Computed values

AlCoMnTa (space group F-43m, No. 216) | r2SCAN | theoretical smallest direct gap 0.518 eV
BiAsSe2Te, sheet | PBE | theoretical smallest direct gap 1.135 eV
KS2Sb (space group C2/c, No. 15) | HSE06@PBE | theoretical smallest direct gap 2.325 eV [experiment: band gap 1.67 eV (polycrystal, 300 K, database entry flagged as not calculated)]
HfO6Zr2 (space group P-3m1, No. 164) | PBEsol | theoretical smallest direct gap 3.709 eV
MoS3SeW (space group P3m1, No. 156) | PBE0@PBE | theoretical smallest direct gap 2.704 eV
Pb6OTe5 (space group C2/m) | PBE0@PBE | theoretical smallest direct gap 1.545 eV
Br5KSn2 (space group I4/mcm, No. 140), on the lattice of KSn2I5 | HSE06@PBE | theoretical smallest direct gap 3.425 eV
HfGeO4 (hafnium germanate) (space group Cmmm, No. 65), +1% biaxial strain in the (001) plane | PBE | theoretical smallest direct gap 1.745 eV
Bi2O3 (space group P-3m1) | PBE0@PBE | theoretical smallest direct gap 3.133 eV [experiment: Bi2O3 (β, tetragonal, P-421c): band gap 2.58 eV]
Cu2GaInO4 (space group P-3m1, No. 164), +1.2% uniaxial strain along [1-100] | HSE06 | theoretical smallest direct gap 2.994 eV
zinc-blende ZnS (space group F-43m), +1% uniaxial strain along [110], other dimensions held | HSE06@PBE | theoretical smallest direct gap 3.080 eV [experiment: ZnS (sphalerite, F-43m): band gap 3.8 eV (p-type)]
LaMgO4Y (space group I4mm, No. 107) | LDA | theoretical smallest direct gap 2.794 eV
KSbF6 (space group P42/mcm), at 2.5 GPa | HSE06@PBE | theoretical smallest direct gap 7.597 eV
AlBNSb (space group P-6m2, No. 187) | HSE06 (remark: doubtful: the step to a band edge, which was taken from another method's bands, may not hold here) | theoretical smallest direct gap 0.586 eV
HfZr4O10 (space group I4/m) | LDA (VWN) | theoretical smallest direct gap 3.502 eV
Ga7AlP3As5 (space group Pm), +2% biaxial strain in the (001) plane | HSE06@PBE | theoretical smallest direct gap 1.419 eV
Br3IMg2 (space group P3m1, No. 156), +3% uniaxial strain along [11-20], other dimensions held | HSE06@PBE | theoretical smallest direct gap 3.908 eV
In2Si2O7 (indium disilicate) (space group C2/m, No. 12), +2% biaxial strain in the (001) plane, other dimensions held | HSE06@PBE | theoretical smallest direct gap 4.341 eV
Ag2BrCl (space group R-3m, No. 166), +3% biaxial strain in the (0001) plane, other dimensions held | PBE0@PBE | theoretical smallest direct gap 2.874 eV
AlGaO3 (space group R-3c, No. 167) | mBJ | theoretical smallest direct gap 5.052 eV [experiment: AlGaO3 (alloy, R-3c): band gap 6.45 eV (film, XPS energy-loss onset)]
10H-silicon carbide (space group P3m1, No. 156), +3.6% biaxial strain in the (0001) plane, other dimensions held | GFN1-xTB (tight binding) | theoretical smallest direct gap 2.971 eV [experiment: unstrained SiC (3C, F-43m): smallest direct gap 6.0 eV (298 K)]
BeMg2Te6Zn3 (space group P3m1, No. 156) | HSE06@PBE | theoretical smallest direct gap 2.418 eV
F3PY2 (space group Cmmm, No. 65) | GW (G0W0@PBE) | theoretical smallest direct gap 2.585 eV
HgPbSe2 (space group P3m1, No. 156) | rVV10 | theoretical smallest direct gap 0.450 eV